Formula  Space group  Case  Theory  Result  lab value
SiH₈  #119  at 0.5 gigapascals  DD-RSH-CAM  calculated lowest direct band-gap energy E_dir 11.22 eV  -
Mg₅SnSe₄Te₂  #156  -  LC-ωPBE  calculated lowest direct band-gap energy E_dir 5.937 eV  -
Sr3Y2Cu2O5Se2  I4/mmm  on the lattice of Sr3Sc2Cu2O5Se2  HSE06  calculated lowest direct band-gap energy E_dir 2.444 eV  -
LiNbO3-type zinc tin trioxide  #161  +3.6% axial strain in the [1-100] direction  DSH  calculated lowest direct band-gap energy E_dir 3.864 eV  unstrained ZnSnO3 (R3c): band gap 3.4 eV
ordered CdS₀.₂₅Te₀.₇₅  #160  -  r2SCAN  calculated lowest direct band-gap energy E_dir 0.661 eV  -
Mo₂WS₂Se₄  #8  -  PBE0  calculated lowest direct band-gap energy E_dir 2.668 eV  -
Al3BP4  R3m  -  HSE06  calculated lowest direct band-gap energy E_dir 1.995 eV  -
C₆H₆N₂O₂Te  #2  at 0.5 gigapascals  DSH  calculated lowest direct band-gap energy E_dir 4.120 eV  -
3R-tungsten(IV) sulfide  -  +1.5% axial strain in the [1-100] direction  HSE06+D3  calculated lowest direct band-gap energy E_dir 2.314 eV; strain energy per atom 2.680 meV atom⁻¹; axial stress under uniaxial loading (tensile positive) 3.592 GPa  unstrained WS2 (3R, R3m): smallest direct gap 2.06 eV (77 K, A exciton transition energy, exciton binding not added)
AlGaBP₃  #8  with the lattice vectors of GaAlBAs₃  r2SCAN  calculated lowest direct band-gap energy E_dir 1.653 eV  -
Sr4PBiS  I4mm  -  HSEsol  calculated lowest direct band-gap energy E_dir 0.976 eV  -
Al₂B₃N₅  #119  -  LDA  calculated lowest direct band-gap energy E_dir 3.227 eV  -
BeMgSe₂  #156  -  PBE0@PBE  calculated lowest direct band-gap energy E_dir 4.317 eV  -
BiGaCd₂O₆  #146  with the lattice vectors of Mg₂GaBiO₆  TPSSh  calculated lowest direct band-gap energy E_dir 1.497 eV  -
Zr₆Ag₇F₃₁  #148  +0.5% axial strain in the [11-20] direction  HSE06  calculated lowest direct band-gap energy E_dir 4.931 eV; strain energy per atom 0.086 meV atom⁻¹; axial stress under uniaxial loading (tensile positive) 0.398 GPa  -
C₁₄H₄Se₁₂  #4  -  rVV10  calculated lowest direct band-gap energy E_dir 0.993 eV  -
zircon-type lutetium vanadate  -  -  PBEsol  calculated lowest direct band-gap energy E_dir 2.875 eV  band gap 3.8 eV (single crystal)
ZnPb₃Te₄  #215  -  mBJ  calculated lowest direct band-gap energy E_dir 1.443 eV  -
H₈TiN₂F₆  #164  -  DD-PBE0  calculated lowest direct band-gap energy E_dir 10.04 eV  -
C₈H₂₀AuF₆N₄P  #12  at 4 gigapascals  rVV10  calculated lowest direct band-gap energy E_dir 3.413 eV  -
InScN2  P-3m1  -  r2SCAN  calculated lowest direct band-gap energy E_dir 1.426 eV  -
krypton  #225  at 8 gigapascals  HISS  calculated lowest direct band-gap energy E_dir 9.900 eV; median optical transition energy 14.53 eV  Kr (solid, Fm-3m) at ambient pressure: band gap 11.6 eV (single crystal)
orthorhombic tridymite (SiO2)  C2221  +2% uniaxial strain along [100], other dimensions held  HSEsol  calculated lowest direct band-gap energy E_dir 7.340 eV  unstrained SiO2 (P42/mnm): optical gap 8.75 eV (single crystal, 290 K, optical absorption threshold)
Al₄InN₂P₃  #160  +1% equibiaxial strain in (0001)  B1WC  calculated lowest direct band-gap energy E_dir 0.731 eV  -
zinc telluride  #62  at 2 gigapascals  WC  calculated lowest direct band-gap energy E_dir 1.439 eV  ZnTe (cubic, F-43m) at ambient pressure: band gap 2.2 eV (298 K)
AuCsTe  #63  -  HSE06  calculated lowest direct band-gap energy E_dir 2.716 eV  -
SrH2F4  Fddd  -  EV93  calculated lowest direct band-gap energy E_dir 8.023 eV  -
Hg₄Mg₂SSe₅  #156  -3% biaxial strain parallel to (0001), zero out-of-plane strain  ωB97X  calculated lowest direct band-gap energy E_dir 4.634 eV  -
RuHfBr₆  #162  -  LDA  calculated lowest direct band-gap energy E_dir 1.230 eV  -
SnKAs  #186  -2% equibiaxial strain in (10-10)  GW (G₀W₀@PBEsol)  calculated lowest direct band-gap energy E_dir 0.539 eV  -
ScOF  Pmmn  -  vdW-DF  calculated lowest direct band-gap energy E_dir 4.641 eV  -
PdNa₂S₂  #36  -  HSE06  calculated lowest direct band-gap energy E_dir 2.600 eV  -